Computed values

Q: What does AM05 give for Mg2SiO4 (P-3m1)?
A: The calculated band gap is 4.84 eV.
Measurements on Mg2SiO4 (forsterite, Pnma) find a band gap of 8.7 eV (300 K, normal-incidence specular reflectance).

Task: estimate the GGA-PBEsol result for Sn4CdSeTe4 (R3m) (remark: doubtful: differences from other cells or methods may come from unequal k-meshes, smearings or other settings).
Answer: min. optical phonon freq. at Γ (imag. as negative) 39.43 cm-1

Task: estimate the r2SCAN meta-GGA result for Li2ScTlS2Se2 (P1) (-2.25% strain applied along the [010] axis).
Answer: strain-induced change in total energy 0.733 meV/atom and axial stress under uniaxial loading (tensile positive) -0.400 GPa

Q: What does HSE06 hybrid DFT give for monoclinic Ga2S3 (Cc)?
A: The volume per atom is 22.3 Å3/atom.
Measurements on Ga2S3 (Cc) find a volume of 21.34 Å³/atom (294 K, diffraction).

Task: estimate the DFT-LDA result for SrGeSO6 (P312) (remark: doubtful: it includes the strain energy of another functional's geometry).
Answer: E_form -2.12 eV/atom

Task: estimate the DFT-LDA result for LiNbOsPb (F-43m).
Answer: c44 77.42 GPa, Poisson's ratio (Voigt–Reuss–Hill average) 0.346, polycrystalline longitudinal sound velocity 4.470 km s⁻¹, polycrystalline shear wave velocity 2.167 km s⁻¹ and Debye temperature ΘD from the average sound velocity 287.3 K

Task: estimate the GGA-PBEsol result for LiCuInAlTe2S2 (P1) (remark: doubtful).
Answer: static dielectric constant κ 10.8

Task: estimate the EAM (force field) result for PtAl3 (P63/mmc).
Answer: volume per atom 16.9 Å3/atom

Task: estimate the GGA-PBEsol result for Mg3ZnS2Se2 (C2).
Answer: highest Γ-point phonon frequency of the simulation cell 339.6 cm-1 and formation energy referenced to the I-42d phases of Mg2SSe and Zn2SSe 9.241 meV/atom

Task: estimate the HISS result for GeAs (I4mm).
Answer: average DOS within approximately ±0.2 eV of the Fermi level 0.179 states/eV per atom and average vF 17.91 10⁵ m/s

Task: estimate the r2SCAN meta-GGA result for ZrV5 (P2/m).
Answer: average DOS within approximately ±0.4 eV of the Fermi level 1.592 states/eV per atom and highest Γ-point phonon frequency of the simulation cell 267.4 cm-1

Task: estimate the GGA-PBEsol result for MgLi2SiSe4 (Pmn21).
Answer: static dielectric constant κ 7.4